First-principles data

Within harmonic transition-state theory on r2SCAN+rVV10//rev-vdW-DF2, *HCN → *CN + *H over Ru(10-15) (remark: the same calculation in rev-vdW-DF2 missed its lab check on barriers) is found to have a log10 of the forward rate constant in s⁻¹ at 200 °C of 11.3, a log10 of the forward rate constant in s⁻¹ at 300 °C of 11.7, a log10 of the forward rate constant in s⁻¹ at 400 °C of 12.0, a log10 of the backward rate constant in site⁻¹ s⁻¹ at 300 °C and unit coverages of 6.2 and a log10 of the reaction probability per incident gas molecule at 300 °C of 0.0. the gas-phase dissociative ionization e⁻ + HfPhCl3 → HfPhCl2 + Cl⁺ + 2 e⁻ was studied in B2GP-PLYP-D3(BJ)//ωB97X-D3(BJ) (remark: not checked against measurements), where its 0 K thermochemical threshold energy equals 18.32 eV. BH<sub>3</sub> adsorbed on the (0001) face of β-Si<sub>3</sub>N<sub>4</sub> carrying 6.0 × 10¹⁴ cm⁻² NH<sub>2</sub> and 6.0 × 10¹⁴ cm⁻² NH (coverage 0.67 × 10¹⁴ cm⁻², molecular state) was studied in rev-vdW-DF2//r2SCAN+rVV10 (remark: not checked against measurements), where its adsorption energy relative to ½ B<sub>2</sub>H<sub>6</sub> equals -0.67 eV. Within DD-RSH-CAM + a hydrogenic model with r2SCAN's band mass, Cl on O's site in α-SnO (P4/nmm) (remark: an unsure finite-size correction; the host's gap may be too wide; this method missed its lab check) is found to have a (0/+1) level relative to the valence band maximum of 0.49 eV and a donor ionization energy (0/+1) of 0.01 eV. the aqueous YCl<sub>2</sub>(H<sub>2</sub>O)-OY(OH)<sub>2</sub>(H<sub>2</sub>O) + HCl reaction (Y–O cleavage, Y<sub>2</sub>O<sub>3</sub> cluster model) (microsolvated by 3 additional H2O, c(preassociated etchant) = 1 mol/L, entering ligand first adds to the metal center) was studied in PBE0-D3(BJ)/SMD//B3LYP-D4 (remark: this method missed its lab check; includes the metal's uptake of water; the metal may hold too few waters; forms with a further bridge, which can be much lower, were left out), where its ΔG(separated reactants → product complex) at 25 °C equals -79.8 kJ/mol. Within r2SCAN+rVV10, the etch step (*O)3SiF + HCl(g) → (*O)2SiClF + *OH (HCl breaking the Si-O back bond) on non-crystalline SiO<sub>2</sub> with free OH at an areal density of 1.4 nm⁻² (Si center, neighbors before reaction F (1.58 Å), O (1.62 Å), O (1.64 Å) and O (1.66 Å), scission of the 1.66 Å bond, 1.45 nm² cell) (remark: this method missed its lab check on barriers; one patch of a glass that a learned potential made; one site of one small amorphous model; the surface is metastable, as it has a lower form) is found to have a forward barrier from the adsorbed state of 0.78 eV, a transition-state energy relative to the separated reactants of 0.46 eV and a reverse activation barrier of 1.66 eV. the gas-phase reaction Pb(NEtMe)4 → Pb(NHMe)(NEtMe)3 + C2H4 was studied in ωB97M(2)//PBE0-D3(BJ) (remark: not checked against measurements), where its ΔH^‡(298 K), single step equals 249.9 kJ/mol. Within DFT (PBEsol), the (111) surface of Al is found to have a WF of 4.09 eV. Within DFT (r2SCAN), a chromium atom occupying a hafnium lattice site (Cr<sub>Hf</sub>) in monoclinic hafnium dioxide (P2<sub>1</sub>/c, No. 14) (spin magnetic moments of 3 and 4 μB in charge states -1 and -2, respectively) (remark: one vibration describes it poorly; the host also self-traps holes; such values missed their lab check) is found to have a free-to-bound emission linewidth at 0 K (hole capture in charge state -2) of 0.46 eV. Sn on Si's site next to Te on Si's site in diamond cubic Si (Fd-3m) (charge +2, atom: Si with 3 Si at 2.34 to 2.35 Å and 1 Te at 2.60 Å, 2.6 Å from the defect) was studied in r2SCAN ΔSCF (remark: such values missed their lab check; one k-point can split like atoms by about 0.3 eV; the frozen core may make Si's shifts 10 to 20% too large), where its Si 2p XPS chemical shift relative to the defect-free host equals 1.26 eV, its initial-state component of the silicon 2p XPS chemical shift, referenced to the defect-free host equals 1.30 eV and its final-state contribution to the Si 2p core-level shift relative to the perfect crystal equals -0.04 eV. N on O's site in amorphous In-Ga-Zn oxide (In:Ga:Zn = 1:4:1) (at an O site originally bonded to Ga at 1.83 Å, Ga at 1.92 Å, Ga at 2.15 Å) was studied in HISS (remark: a learned potential made the glass; not checked against measurements, and a related check on crystals missed; a single hole may be bound too weakly; one site in one model; includes a lasting rearrangement of the glass), where its donor ionization energy (0/+1) equals 1.28 eV and its (0/+1) level relative to the valence band maximum equals 2.66 eV. hexagonal Zr<sub>5</sub>Sn<sub>4</sub> (P6<sub>3</sub>/mcm, No. 193) (r2SCAN lattice parameters and atomic positions) was studied in DFT (PBEsol), where its ⟨v<sub>F</sub>⟩ equals 3.66 ×10⁵ m/s. Within r2SCAN-D4/SMD//B3LYP-D4 with no outer waters, the aqueous conversion of [Zn(NH3)3(H2O)3]²⁺ (distorted octahedral, singlet) to [Zn(NH3)3(H2O)]²⁺ (tetrahedral, singlet) (water gained or lost referenced to the liquid) (remark: not checked against measurements) is found to have a Gibbs energy change under standard-state conditions at 25 °C of -15.9 kJ/mol. the Ta adatom on the Si/Ta-terminated (101) surface of CuAl<sub>2</sub>-type Ta<sub>2</sub>Si (without reconstruction, thermodynamically most stable termination) was studied in DFT (r2SCAN) (remark: not checked against measurements; its lowest form is Ta on Si's site plus Si adatom; a lower path may exist; this ideal face wouldn't be stable in equilibrium), where its attempt frequency ν<sub>0</sub> (Vineyard) across [-1-11] equals 40 THz and its abs(ν‡), imaginary mode at the transition state, across [-1-11] equals 1.2 THz. Within DFT (r2SCAN), vacancy-mediated migration of tin in cubic CoSi<sub>2</sub> (cobalt disilicide) (Fm-3m, No. 225) (Si-site species + V_Si pair, chemical-potential range cut off by elemental precipitation or spontaneous vacancies, stability against other compounds not imposed) (remark: this method missed its lab check; a structure wasn't relaxed in its final electronic state; diffusion in real samples may be far faster) is found to have an activation energy of diffusion with equilibrium vacancies, Co-rich of 2.99 eV and an activation energy of diffusion with equilibrium vacancies, Si-rich of 3.60 eV. Within r2SCAN+rVV10, one triplet O2 molecule in Si<sub>42</sub>C<sub>10</sub>O<sub>64</sub> model of amorphous silicon oxycarbide containing 9 at.% carbon and no hydrogen (lowest-energy interstitial site of one cell, centre 3.08 Å from the nearest pristine host atom, shortest nonbonded contact O···O 3.04 Å, static configuration) (remark: the glass is a bond-switching model; the search can miss sites where the gas takes an electron or reacts) is found to have a highest harmonic vibrational wavenumber of the guest in the rigid glass of 1640 1/cm, a 2nd highest guest harmonic frequency in the frozen-host approximation of 110 1/cm, a 3rd highest harmonic vibrational wavenumber of the guest in the rigid glass of 90 1/cm, a guest harm. vib. freq. (4th highest, glass fixed) of 70 1/cm and a guest harm. vib. freq. (5th highest, glass fixed) of 40 1/cm. Within rev-vdW-DF2, dissociation of adsorbed SiC into adsorbed C and Si atoms on the Al/Sc-terminated Al<sub>3</sub>Sc(111) surface (remark: this method missed its lab check) is found to have a barrier height from the adsorbed reactant to the transition state of 0.57 eV. outdiffusion of atomic fluorine at the aluminum/cobalt-terminated CoAl(110) surface (1.5 F atoms/nm², from the most stable subsurface site within 2.15 Å of the surface to the most stable surface site) was studied in RPBE on rescaled rev-vdW-DF2 geometries (remark: not checked against measurements), where its overall electronic energy barrier (w/o ZPVE) equals 0.04 eV. Within ωB97M-V//ωB97X-D3(BJ), the addition channel of the gas-phase MoO2F2 + HCl reaction leading to MoO(OH)ClF2 is found to have an Eckart tunneling correction factor for the highest transition state at 100 °C of 2, an Eckart tunneling correction factor for the highest transition state at 200 °C of 1.5, an Eckart tunneling correction factor for the highest transition state at 300 °C of 1.3 and an Eckart tunneling correction factor for the highest transition state at 400 °C of 1.2. Within scalar-relativistic LDA, the lutetium–iridium neutral-atom pair in isolation (lowest state found, E(AB) − E(A) − E(B)) (remark: not checked against measurements) is found to have an interaction potential at an internuclear distance of 1 Å of 261.8 eV. wurtzite AlN with Mg on 37.5% of the cation sites and W on 12.5% of the cation sites (stress-free, one quasi-random Al24Mg18W6N48 cell) was studied in r2SCAN+rVV10, where its average volume per cation equals 23.11 Å³, its axial ratio equals 1.527 and its mean dimensionless internal parameter, u equals 0.4002. A defect pair of an oxygen atom occupying a nitrogen lattice site and hydrogen at an interstitial site (O<sub>N</sub>–H<sub>i</sub>) in wurtzite aluminum nitride (minimum-energy configuration at every charge state) was studied in hybrid DFT (HSE06) (remark: not checked against measurements), where its relaxation volume in charge state 0 equals 2.3 Å³, its formation energy sensitivity to equibiaxial tensile strain in the (001) plane for the defect with charge 0, ∂E<sub>form</sub>/∂ε equals -2 meV/% and its formation energy change per unit tensile strain under [100] uniaxial stress, defect charge 0 equals -1 meV/%. the gas-phase dissociative ionization e⁻ + MeSO3H → CH2SO2OH + H⁺ + 2 e⁻ (parent molecule: methanesulfonic acid) was studied in ωB97M-V//ωB97X-D3(BJ) (remark: not checked against measurements), where its 0 K thermochemical threshold energy equals 17.91 eV. An O atom (neighbours Ga at 1.82 Å (which has 4 O), Zn at 1.93 Å (4 O), In at 2.11 Å (4 O); 2.73 Å from the defect) at an O vacancy (charge +1; the missing O was bonded to 1 In and 3 Zn; nearest metals In at 1.8 Å, Zn at 2.2 Å, Zn at 2.4 Å, Zn at 2.5 Å and Ga at 3.5 Å) in amorphous InGaZnO4 (cooled at 270 K/ps) was studied in HSE06 on r2SCAN geometries (remark: a learned potential made the glass; it may ionize in a larger cell; this form is never the stable one in HSE06), where its N<sub>s</sub>↑ − N<sub>s</sub>↓ in the atom's PAW sphere equals 0.010 electrons and its n<sub>p</sub>↑ − n<sub>p</sub>↓ within the atomic PAW sphere equals 0.051 electrons. orthorhombic BaPb (Cmcm, No. 63) (lattice parameters ordered b > a > c) was studied in RPBE, where its unit-cell edge length a equals 5.465 Å, its cell length b equals 13.113 Å and its unit cell dimension c equals 4.971 Å. In experiments on it, a = 5.29, b = 12.6, c = 4.78 Å (on the paper's own axes). Within HSE06 on r2SCAN geometries, SnO2 (P42/mnm) with Ti on 3.12% of the Sn sites (8.6×10²⁰ cm⁻³) (periodic array of neutral dopants, at the undoped r2SCAN lattice, no spin-orbit coupling) (remark: not checked against measurements) is found to have a conduction band velocity normalized to the undoped band's at the level one electron per dopant would reach (corrected for the dopant array's band folding) of 0.95, a spectral weight of the unfolded conduction band at the level corresponding to one electron per dopant of 93 %, a Ti character of the conduction band at the Fermi level corresponding to one electron per dopant of 1.9 % and a replaced-atom character of the undoped conduction band at the energy corresponding to a filling of one electron per dopant of 1.8 %. Within DFT (r2SCAN), O vacancy close to the GaN(0001)/Al<sub>2</sub>O<sub>3</sub> interface (depth 2.9 Å in a-Al<sub>2</sub>O<sub>3</sub> from interface 2 with the N face (000-1) of GaN, site with 3 Al neighbours) (remark: one site in one model; a metastable level in HSE06; includes a wider rearrangement of the stack; a lower structure may be missing; the same calculation in HSE06 missed its lab check) is found to have a thermodynamic charge transition level ε(+2/+1) referenced to the GaN valence band maximum of 1.30 eV. Within r2SCAN + a Boltzmann size-effect model, Al3Ni (Pnma) ((100) top surface, current along [001], single crystal with fully diffuse surfaces) (remark: not checked against measurements; its bulk resistivity comes from a calculation that missed its lab check) is found to have an electrical resistivity as a 5 nm thin film at 295 K of 28.8 uOhm cm, an electrical resistivity as a 10 nm thin film at 295 K of 22.2 uOhm cm and an electrical resistivity as a 20 nm thin film at 295 K of 18.6 uOhm cm. gaseous Ta(NEt2) (name: (diethylamido)tantalum) was studied in PBE0-D3(BJ)//ωB97X-D3(BJ) (remark: not checked against measurements; not a one-electron transition, so may not be a spectrum's first strong band), where its first vertical ionization energy equals 6.30 eV. Within rev-vdW-DF2, the reaction MoCp(CO)2(NO)* → Mo(CO)2(NO)* + (Cp)* on Mo(110) precovered with 4.6 H per nm² (1.75 nm² cell) (remark: this method missed its lab check on clean surfaces' barriers; DFT didn't follow the whole path) is found to have a barrier height from the adsorbed reactant to the transition state of 2.80 eV and a TS energy vs. gas-phase reactant of -3.28 eV. an intermediate of the gas-phase ligand exchange Co(tmeda)Cl2 + AlH3 → CoH(tmeda)Cl + AlH2Cl (quartet, with both the old and the new bonds; tmeda: tetramethylethylenediamine) was studied in ωB97X-D3(BJ), where its Co-Cl bond length (bond that breaks during the reaction) equals 2.49 Å, its Mayer bond order for the cobalt–chlorine bond that undergoes cleavage in the reaction equals 0.38, its Al-H bond length (bond that breaks during the reaction) equals 1.69 Å, its Mayer bond order for the aluminum–hydrogen bond that undergoes cleavage in the reaction equals 0.56, its Co-H bond distance (bond that forms during the reaction) equals 1.76 Å and its MBO of the Co–H bond that forms in the reaction equals 0.40. Within HSE06 on r2SCAN geometries, an In atom (bonded to 6 O; 3.43 Å from the defect) at an O vacancy (charge 0; the missing O was bonded to 2 In and 1 Zn; nearest metals In at 1.7 Å, In at 1.9 Å, Zn at 2.1 Å, In at 3.4 Å and In at 3.5 Å) in amorphous mixed oxide of indium, gallium and zinc in the atomic proportions 10:1:1 (remark: such values missed their lab check, which had only other elements; a learned potential made the glass; it may ionize in a larger cell) is found to have a ¹¹⁵In quadrupolar coupling constant C_Q of -288 MHz.